At the LDA level, Ni4AgCuSn2 in R-3m (-1.6% biaxial strain in the (0001) plane) shows a DOS near EF (about ±0.2 eV) of 0.551 states/eV per atom.

According to LDA, trigonal Zr2S3Te in No. 156 (+1.5% biaxial strain parallel to (0001)) has a DOS near EF (about ±0.2 eV) of 0.415 states/eV per atom.

At the PBEsol+SOC level, trigonal HfTa2C3 in No. 164 shows a DOS near EF (about ±0.2 eV) of 0.272 states/eV per atom.

At the TPSS level, rock-salt CrN (remark: not the ground state) shows a DOS near EF (about ±0.2 eV) of 0.829 states/eV per atom, an average band velocity magnitude at EF of 2.349 10⁵ m/s, a spin polarization around the Fermi energy of 77.93 % and a max. atomic spin moment ms of 2.260 μB. In experiments on it, the ordered moment is 2.4 μB (for Cr, in the orthorhombic phase below the Néel point, by neutron diffraction).

At the PW91 level, orthorhombic Au3Ag2In2Sn2 in No. 44 (-0.75% biaxial strain parallel to (100)) shows a DOS near EF (about ±0.2 eV) of 0.357 states/eV per atom.

At the r2SCAN+D3(BJ) level, hexagonal Ba2AgAuSb2 in No. 187 (remark: doubtful) shows a DOS near EF (about ±0.2 eV) of 0.029 states/eV per atom.

At the GGA-PBE level, trigonal SnSi4C3Ge2 in No. 156 shows a DOS near EF (about ±0.2 eV) of 0.204 states/eV per atom.

According to GGA-PBE, monoclinic PdNi3Si4 in No. 6 (under uniaxial strain of -1.2% in the [001] direction) has a DOS near EF (about ±0.2 eV) of 0.251 states/eV per atom.

At the GGA-PBE level, a 2D sheet of NbMoSe4 (+1.6% in-plane biaxial strain) shows a DOS near EF (about ±0.2 eV) of 0.586 states/eV per atom, a strain energy Es of 5.408 meV/atom and an average in-plane stress (tensile positive) of 1.751 N/m.

According to r²SCAN, TaNbP2 in P4/mmm (remark: doubtful) has a DOS near EF (about ±0.2 eV) of 0.677 states/eV per atom and an average band velocity magnitude at EF of 6.591 10⁵ m/s.

According to GGA-PBEsol, monoclinic Ag3Cu3Sn2 in No. 6 has a DOS near EF (about ±0.2 eV) of 0.248 states/eV per atom.

At the PW91 level, cubic MgAgZn2 in No. 225 shows a DOS near EF (about ±0.2 eV) of 0.243 states/eV per atom and an average band velocity magnitude at EF of 12.73 10⁵ m/s.

According to r²SCAN, hexagonal Ag3Ni2In in No. 187 (-1% biaxial strain parallel to (0001)) has a DOS near EF (about ±0.2 eV) of 0.583 states/eV per atom and an average in-plane stress (σxx + σyy)/2 (tensile > 0) of -1.969 GPa.

At the GGA-PBE level, hexagonal VReIr6 in No. 187 (under biaxial strain of +1.5% in the (10-10) plane, other dimensions fixed) shows a DOS near EF (about ±0.2 eV) of 0.709 states/eV per atom, a strain energy Es of 15.83 meV/atom and an average in-plane stress (σxx + σyy)/2 (tensile > 0) of 11.49 GPa.

According to GGA-PBEsol, hexagonal LiMg in No. 187 (-1.5% biaxial strain parallel to (10-10)) has a DOS near EF (about ±0.2 eV) of 0.475 states/eV per atom, an average band velocity magnitude at EF of 8.148 10⁵ m/s, a strain energy Es of 1.511 meV/atom and an average in-plane stress (σxx + σyy)/2 (tensile > 0) of -0.707 GPa.

According to GGA-PBEsol, orthorhombic FePtNi6 in No. 25 has a DOS near EF (about ±0.2 eV) of 1.250 states/eV per atom, a spin polarization around the Fermi energy of -69.30 % and a max. atomic spin moment ms of 2.861 μB.

At the WC level, hexagonal Co6PtNi in No. 187 (under uniaxial strain of -1% in the [11-20] direction) shows a DOS near EF (about ±0.2 eV) of 0.690 states/eV per atom, a spin polarization around the Fermi energy of -50.08 % and a max. atomic spin moment ms of 1.725 μB.

At the r²SCAN level, hexagonal CaPt5 in No. 191 (+2% biaxial strain parallel to (11-20)) shows a DOS near EF (about ±0.2 eV) of 0.574 states/eV per atom.

According to WC, cubic Mg3BIn in No. 221 has a DOS near EF (about ±0.2 eV) of 0.420 states/eV per atom.

At the PW91 level, orthorhombic Pt3Zn3AlPb in No. 38 shows a DOS near EF (about ±0.2 eV) of 0.278 states/eV per atom.

According to GGA-PBE, NaCl-type InP has a DOS near EF (about ±0.2 eV) of 0.556 states/eV per atom, an average band velocity magnitude at EF of 7.052 10⁵ m/s, a shear modulus (VRH average) of 35.34 GPa, an E_Hill of 91.52 GPa, an energy relative to zinc blende of 243.8 meV/atom and a VRH Poisson's ratio of 0.295. As measured, InP (F-43m) has a shear modulus of 34 GPa, a Young's modulus of 95 GPa (polycrystal) and a Poisson's ratio of 0.36.

At the rev-vdW-DF2 level, trigonal NbTiSe3Te in No. 156 shows a DOS near EF (about ±0.2 eV) of 0.873 states/eV per atom.

According to r²SCAN, trigonal HfTaAlC in No. 164 (using the TiTaAlC cell parameters) has a DOS near EF (about ±0.2 eV) of 0.294 states/eV per atom.

At the GGA-PBE level, YAl2 in Fd-3m shows a DOS near EF (about ±0.2 eV) of 0.591 states/eV per atom, a shear modulus (VRH average) of 59.74 GPa, an E_Hill of 143.5 GPa, an elastic constant C11 of 172.6 GPa, an elastic constant C12 of 33.64 GPa and an elastic constant C44 of 54.02 GPa. As measured, it has a C11 of 171 GPa.

At the GGA-PBE level, tetragonal PdPtGaAl in No. 99 (using the PdNiGaAl cell parameters) shows a DOS near EF (about ±0.2 eV) of 0.352 states/eV per atom and an average band velocity magnitude at EF of 8.724 10⁵ m/s.

At the GGA-PBEsol level, trigonal CuAl3 in No. 164 shows a DOS near EF (about ±0.2 eV) of 0.344 states/eV per atom, an average band velocity magnitude at EF of 10.00 10⁵ m/s, a shear modulus (VRH average) of 36.94 GPa, an E_Hill of 98.27 GPa, an elastic constant C11 of 139.7 GPa and an elastic constant C12 of 68.87 GPa.

At the GGA-PBE level, tetragonal MnFeCo6 in No. 123 (+0.8% biaxial strain parallel to (110)) (remark: doubtful) shows a DOS near EF (about ±0.2 eV) of 1.195 states/eV per atom, a spin polarization around the Fermi energy of -52.28 % and a max. atomic spin moment ms of 2.581 μB.

According to GGA-PBE, tetragonal NiPb3P4 in No. 121 (under biaxial strain of +2% in the (100) plane, other dimensions fixed) has a DOS near EF (about ±0.2 eV) of 0.327 states/eV per atom, a strain energy Es of 7.301 meV/atom and an average in-plane stress (σxx + σyy)/2 (tensile > 0) of 2.104 GPa.

According to GGA-PBE, trigonal Ge5Si2C in No. 156 (under uniaxial strain of +3% in the [11-20] direction) has a DOS near EF (about ±0.2 eV) of 0.076 states/eV per atom.

At the r²SCAN level, TaSiAs in P4/nmm (+0.5% biaxial strain in the (001) plane) shows a DOS near EF (about ±0.2 eV) of 0.252 states/eV per atom, a strain energy Es of 0.894 meV/atom and an average in-plane stress (σxx + σyy)/2 (tensile > 0) of 1.734 GPa.

At the GGA-PBEsol level, rhombohedral InGaNSb in No. 160 (under biaxial strain of +2.4% in the (10-10) plane, other dimensions fixed) shows a DOS near EF (about ±0.2 eV) of 0.252 states/eV per atom and an average in-plane stress (σxx + σyy)/2 (tensile > 0) of 3.350 GPa.

At the RPBE level, NaCl-type HfC (-1% biaxial strain parallel to (001)) shows a DOS near EF (about ±0.2 eV) of 0.139 states/eV per atom, a strain energy Es of 4.191 meV/atom and an average in-plane stress (σxx + σyy)/2 (tensile > 0) of -5.569 GPa.